Task: estimate the DFT (PBEsol) result for a neutral As vacancy (next to 3 Al and 1 In) in InAl2As3 (P3m1) (54-atom simulation cell) (remark: doubtful: the moment doesn't fit the electron count, so bands are partly filled on this k-mesh).
Answer: net spin moment of the cell 0.750 μB and largest spin moment on one atom 0.039 μB

Task: estimate the vdW-DF-C09 result for TaMoTe4 (P-6m2).
Answer: density of states within about 0.4 eV of the Fermi level 0.434 states/eV per atom

When SnO2 (P42/mnm) is measured, the electron affinity is 4.5 eV.
Q: What does DFT (PBEsol) give for a (0001)-oriented tin dioxide surface (P3_121) (10.4 Å thin film)?
A: The electron affinity is 5.63 eV.

Task: estimate the DFT-LDA result for a (100)-oriented RuCoNiCu surface (I-4m2) (7.1 Å thin film).
Answer: density of states within about 0.2 eV of the Fermi level 1.629 states/eV per atom

Task: estimate the DFT (PBEsol) result for a neutral Co vacancy in YMnCo (Imma) (36-atom simulation cell).
Answer: mean outward shift of the defect site's first shell of neighbours 0.038 Å and largest shift of a host atom 0.107 Å

Q: What does HSE06@PBE give for the (001) surface of orthorhombic BaCl2 (Pnma) (14.0 Å film)?
A: The theoretical band gap is 6.43 eV.

As measured, BaS2 (C2/c) has a volume of 29.04 Å³/atom (diffraction).
Q: What does PET-MAD-S 1.6 (machine-learned potential) give for barium disulfide (C2/c)?
A: The volume is 29.8 Å³ per atom.

Q: What does DFT (PBEsol) give for SrAg5 (P6/mmm)?
A: The theoretical band gap is 0.00 eV.